Calculated properties

PET-OMat-S (machine-learned potential) predicts that Na2BaNCl [P4/mmm] has an arithmetic mean of the Voigt and Reuss shear moduli of 19.80 GPa, a modulus of elasticity (Hill average) of 48.64 GPa, an elastic stiffness c11 of 59.87 GPa, an elastic stiffness c12 of 16.57 GPa, an elastic stiffness c13 of 12.42 GPa and an elastic stiffness c33 of 66.05 GPa. SevenNet-0 (machine-learned potential) gives tetragonal LaO₈Si₂Ta [I4̄m2] an arithmetic mean of the Voigt and Reuss shear moduli of 60.39 GPa, a modulus of elasticity (Hill average) of 163.1 GPa, an elastic stiffness c11 of 319.9 GPa, an elastic stiffness c12 of 67.94 GPa, an elastic stiffness c13 of 124.9 GPa and an elastic stiffness c33 of 388.5 GPa. PBE+D3(BJ) gives TiSSe [P3m1] (on the lattice of HfSSe) an arithmetic mean of the Voigt and Reuss shear moduli of 16.98 GPa, a modulus of elasticity (Hill average) of 36.60 GPa, an elastic stiffness c11 of 78.90 GPa, an elastic stiffness c12 of 8.57 GPa, an elastic stiffness c13 of -1.84 GPa and an elastic stiffness c33 of 12.22 GPa. PET-MAD-S 1.6 (machine-learned potential) gives cubic Ge₅N₈Si [F4̄3m] an arithmetic mean of the Voigt and Reuss shear moduli of 185.7 GPa, a modulus of elasticity (Hill average) of 448.4 GPa, an elastic stiffness c11 of 418.3 GPa, an elastic stiffness c12 of 174.0 GPa and an elastic stiffness c44 of 245.8 GPa. MACE-MPA-0 (machine-learned potential) predicts that MgCuAl4O8 [F-43m] has an arithmetic mean of the Voigt and Reuss shear moduli of 86.12 GPa, a modulus of elasticity (Hill average) of 222.8 GPa, an elastic stiffness c11 of 251.7 GPa, an elastic stiffness c12 of 144.3 GPa and an elastic stiffness c44 of 118.2 GPa. EAM (force field) predicts that cubic Al₃Cu [Pm3̄m] has an arithmetic mean of the Voigt and Reuss shear moduli of 39.93 GPa, a modulus of elasticity (Hill average) of 106.2 GPa, an elastic stiffness c11 of 142.4 GPa, an elastic stiffness c12 of 84.47 GPa, an elastic stiffness c44 of 49.51 GPa and a Voigt-Reuss-Hill Poisson ratio ν_VRH of 0.330. GFN1-xTB (tight binding) gives hexagonal diamond (carbon) an arithmetic mean of the Voigt and Reuss shear moduli of 513.4 GPa, a modulus of elasticity (Hill average) of 1164 GPa, an elastic stiffness c11 of 1258 GPa, an elastic stiffness c12 of 215.1 GPa and an elastic stiffness c13 of 94.80 GPa. As measured, C (Fd-3m) has a shear modulus of 535.1 GPa (single crystal, 0 K). As measured, C (diamond, Fd-3m) has a Young's modulus of 1200 GPa (natural diamond). PBEsol gives HfO2 [P42/nmc] an arithmetic mean of the Voigt and Reuss shear moduli of 77.95 GPa, a modulus of elasticity (Hill average) of 207.8 GPa, an elastic stiffness c11 of 402.3 GPa, an elastic stiffness c12 of 244.9 GPa and an elastic stiffness c13 of 70.80 GPa. Experimentally, HfO2 (P21/c) has a shear modulus of 109.2 GPa (powder, sonic resonance at room temperature). Experimentally, HfO2 (phase not stated) has a Young's modulus of 220 GPa. LDA predicts that cubic Ga₄N₃P [P4̄3m] has an arithmetic mean of the Voigt and Reuss shear moduli of 85.08 GPa, a modulus of elasticity (Hill average) of 216.2 GPa, an elastic stiffness c11 of 230.5 GPa, an elastic stiffness c12 of 120.5 GPa, an elastic stiffness c44 of 114.0 GPa and a Voigt-Reuss-Hill Poisson ratio ν_VRH of 0.271. r²SCAN predicts that antifluorite dipotassium hexachlororhenate [Fm3̄m] (remark: not the ground state) has an arithmetic mean of the Voigt and Reuss shear moduli of 9.50 GPa, a modulus of elasticity (Hill average) of 24.19 GPa, an elastic stiffness c11 of 27.48 GPa, an elastic stiffness c12 of 13.03 GPa, an elastic stiffness c44 of 11.40 GPa and a highest spin moment of any atom of 2.486 μ_B. In experiments on it, the ordered moment is 2.6 μB (for Re, neutron diffraction). PET-MAD-S 1.6 (machine-learned potential) gives TiMoN [I-4m2] an arithmetic mean of the Voigt and Reuss shear moduli of 112.9 GPa, a modulus of elasticity (Hill average) of 292.1 GPa, an elastic stiffness c11 of 485.8 GPa, an elastic stiffness c12 of 139.1 GPa, an elastic stiffness c13 of 175.1 GPa and an elastic stiffness c33 of 256.8 GPa. MACE-MPA-0 (machine-learned potential) predicts that GaPO4 [I-4] has an arithmetic mean of the Voigt and Reuss shear moduli of 20.73 GPa, a modulus of elasticity (Hill average) of 48.22 GPa, an elastic stiffness c11 of 59.95 GPa, an elastic stiffness c12 of -12.17 GPa, an elastic stiffness c13 of 18.20 GPa and an elastic stiffness c33 of 53.28 GPa.